formula  space group  theory  remark  result  experiment
SbAlO3  Cm  r²SCAN  -  density 5.494 g/cm³; mean nearest-neighbor separation 1.868 Å; unit-cell edge length a 5.204 Å; b lattice parameter 5.162 Å; unit-cell edge length c 4.434 Å; β (conventional cell) 93.17 °  -
Li2AlBSe4  I-4  PBEsol  -  density 3.763 g/cm³; mean nearest-neighbor separation 2.229 Å; unit-cell edge length a 5.773 Å; unit-cell edge length c 9.733 Å; mean bond length between the Li site and its 4 nearest neighbours 2.547 Å  -
Pb3Te2Br2  C2/m  PBEsol  -  density 6.748 g/cm³; mean nearest-neighbor separation 3.060 Å; unit-cell edge length a 14.94 Å; b lattice parameter 4.512 Å; unit-cell edge length c 7.798 Å; β (conventional cell) 103.9 °  -
CrGa2As2  Ibam  PBEsol  -  density 6.669 g/cm³; mean nearest-neighbor separation 2.497 Å; unit-cell edge length a 5.589 Å; b lattice parameter 11.01 Å; unit-cell edge length c 5.526 Å; mean bond length between the As site and its 8 nearest neighbours 2.703 Å  -
CaRhSe3  Cmcm  r²SCAN  -  density 6.009 g/cm³; mean nearest-neighbor separation 2.606 Å; unit-cell edge length a 3.777 Å; b lattice parameter 11.67 Å; unit-cell edge length c 9.528 Å; mean bond length between the Se site and its 2 nearest neighbours 2.511 Å  -
Sc3Ni2Ag  P4/mmm  r²SCAN  -  density 5.848 g/cm³; mean nearest-neighbor separation 2.768 Å; unit-cell edge length a 3.193 Å; unit-cell edge length c 10.03 Å; mean bond length between the Ni site and its 8 nearest neighbours 2.735 Å  -
Hf5SnSi2  I4/mcm  r²SCAN  -  density 11.44 g/cm³; mean nearest-neighbor separation 2.728 Å; unit-cell edge length a 6.999 Å; unit-cell edge length c 12.65 Å; average Hf-site bond length (first coordination sphere) 2.966 Å  -
SrYAuS3  Cmcm  PBEsol  -  density 5.921 g/cm³; mean nearest-neighbor separation 2.596 Å; unit-cell edge length a 3.965 Å; b lattice parameter 13.09 Å; unit-cell edge length c 10.15 Å; minimum distance from Au to any other atom 2.449 Å  -
Sr2CdAuZn4  Pm  r²SCAN  -  density 7.021 g/cm³; mean nearest-neighbor separation 2.773 Å; unit-cell edge length a 4.795 Å; b lattice parameter 6.877 Å; unit-cell edge length c 5.863 Å; β (conventional cell) 114.1 °  -
Na2AlGaTe4  Pc  HSE06  -  density 3.974 g/cm³; mean nearest-neighbor separation 2.741 Å; unit-cell edge length a 7.376 Å; b lattice parameter 10.06 Å; unit-cell edge length c 7.374 Å; β (conventional cell) 94.19 °  -
Sc3MoHf3N8  R-3m  PBEsol  -  density 8.376 g/cm³; mean nearest-neighbor separation 2.159 Å; unit-cell edge length a 6.257 Å; unit-cell edge length c 15.41 Å; mean bond length between the Mo site and its 6 nearest neighbours 2.101 Å  -
W2Ru  I4/mmm  r²SCAN  -  density 16.82 g/cm³; mean nearest-neighbor separation 2.691 Å; unit-cell edge length a 3.150 Å; unit-cell edge length c 9.328 Å; mean bond length between the W site and its 14 nearest neighbours 2.892 Å  -
BaSmPt4  F-43m  PBEsol  -  density 15.08 g/cm³; mean nearest-neighbor separation 2.901 Å; unit-cell edge length a 7.777 Å; mean bond length between the Sm site and its 16 nearest neighbours 3.259 Å  -
GeSn3S5Te3  P3m1  r2SCAN+D3(BJ)  -  density 5.277 g/cm³; mean nearest-neighbor separation 2.650 Å; unit-cell edge length a 3.742 Å; unit-cell edge length c 25.22 Å; mean bond length between the Ge site and its 3 nearest neighbours 2.530 Å  -
Ti4MoGa  P4/mcc  r²SCAN  -  density 5.843 g/cm³; mean nearest-neighbor separation 2.651 Å; unit-cell edge length a 6.313 Å; unit-cell edge length c 5.093 Å; mean bond length between the Ti site and its 15 nearest neighbours 3.071 Å  -
PrRhSi  P4/nmm  PBEsol  -  density 7.906 g/cm³; mean nearest-neighbor separation 2.628 Å; unit-cell edge length a 4.038 Å; unit-cell edge length c 7.004 Å; mean bond length between the Rh site and its 4 nearest neighbours 2.426 Å  -
LiCl  P63mc  PBEsol  -  density 1.749 g/cm³; mean nearest-neighbor separation 2.355 Å; unit-cell edge length a 3.882 Å; unit-cell edge length c 6.167 Å; minimum distance from Li to any other atom 2.355 Å  LiCl (Fm-3m): density 2.068 g/cm³ (single crystal, 295 K); LiCl (P63mc): a = 3.852, c = 6.118 Å (film, 223 K, powder X-ray diffraction)
Cs2PtCl4IBr  I4mm  r²SCAN  -  density 4.496 g/cm³; mean nearest-neighbor separation 2.702 Å; unit-cell edge length a 7.782 Å; unit-cell edge length c 9.873 Å; mean bond length between the Pt site and its 6 nearest neighbours 2.426 Å  -
ordered Mg0.25Cd0.75S  I-42m  HSE06  -  density 4.104 g/cm³; mean nearest-neighbor separation 2.488 Å; unit-cell edge length a 5.831 Å; unit-cell edge length c 11.66 Å; mean bond length between the Mg site and its 4 nearest neighbours 2.451 Å  -
NbSn2S3Te2Se  Cm  rev-vdW-DF2  -  density 5.360 g/cm³; mean nearest-neighbor separation 2.625 Å; unit-cell edge length a 14.09 Å; b lattice parameter 3.690 Å; unit-cell edge length c 9.324 Å; β (conventional cell) 103.6 °  -
Ca2NdRuO6  Fm-3m  PBEsol  doubtful  density 5.196 g/cm³; mean nearest-neighbor separation 2.140 Å; unit-cell edge length a 8.137 Å; mean bond length between the Ca site and its 12 nearest neighbours 2.879 Å  -
alpha-Zn2V2O7  -  r²SCAN  -  density 3.951 g/cm³; mean nearest-neighbor separation 1.741 Å; unit-cell edge length a 7.468 Å; b lattice parameter 8.263 Å; unit-cell edge length c 10.10 Å; β (conventional cell) 111.6 °  a = 7.434, b = 8.325, c = 10.095 Å (powder X-ray diffraction, on the paper's own axes)
ZrTaBSn  P3m1  r²SCAN  -  density 9.419 g/cm³; mean nearest-neighbor separation 2.483 Å; unit-cell edge length a 3.377 Å; unit-cell edge length c 28.68 Å; mean bond length between the B site and its 6 nearest neighbours 2.312 Å  -
PbAs2O2F8  P-1  rev-vdW-DF2  -  density 4.606 g/cm³; mean nearest-neighbor separation 1.792 Å; unit-cell edge length a 5.710 Å; b lattice parameter 5.838 Å; unit-cell edge length c 6.215 Å; average As-site bond length (first coordination sphere) 1.653 Å  -